Rb2WBr6 (Fm-3m) by PBEsol => ΔEf -1.25 eV atom⁻¹ [experimental value: formation enthalpy = -1106 kJ/mol (single crystal, 298 K)]
Ag2AuIn (Fm-3m) by PET-OMat-S (machine-learned potential) => elastic tensor component C11 82.47 GPa, elastic tensor component C12 92.08 GPa, elastic tensor component C44 44.73 GPa
Zr2N2O (I4/mmm), at 1.5 GPa by PBEsol => frequency of the lowest Γ-point optical mode (negative values denote imaginary frequencies) 152.9 cm^-1
YMn3Nb3Ge6 (P6mm) by optB86b-vdW => N(E) within ~0.4 eV of EF 0.506 states/eV per atom, DOS spin polarization near EF 10.67 %, maximum atom-resolved spin moment 2.044 Bohr magnetons
WMoSe3Te, sheet, uniaxial strain εxx = +1.5%, x ∥ shortest lattice vector by PBEsol => lateral strain ε_lat (in-plane) -0.289 %
Ca2In2O5 (Ima2) by PW91 => calculated band gap 1.01 eV
MgCdZn2O4 (Pmm2), -2% biaxial strain in the (100) plane by LDA => electron band mass 0.17 m_0
hexagonal NiSb, (0001) plane strained biaxially by +1% by PBEsol => N(E) within ~0.2 eV of EF 0.542 states/eV per atom, Fermi velocity averaged over the Fermi surface 5.839 10⁵ m/s, strain energy Es 2.203 meV per atom, mean in-plane stress (negative in compression) 2.027 GPa
Ga3P2As (P3m1), sheared by +3% between the [11-20] and [0001] axes by CHGNet 0.3.0 (machine-learned potential) => strain energy Es 0.702 meV per atom, shear stress 0.355 GPa
TaTi3Si4 (Pmmm) by LAK => N(E) within ~0.2 eV of EF 0.527 states/eV per atom
CoFe (P-6m2) by MACE-MPA-0 (machine-learned potential) => average volume per atom 11.6 Å3/atom [experimental value: CoFe (Pm-3m): volume = 11.66 Å³/atom (diffraction)]
TaSbS5 (I4mm) by PBE => ΔEf -0.18 eV atom⁻¹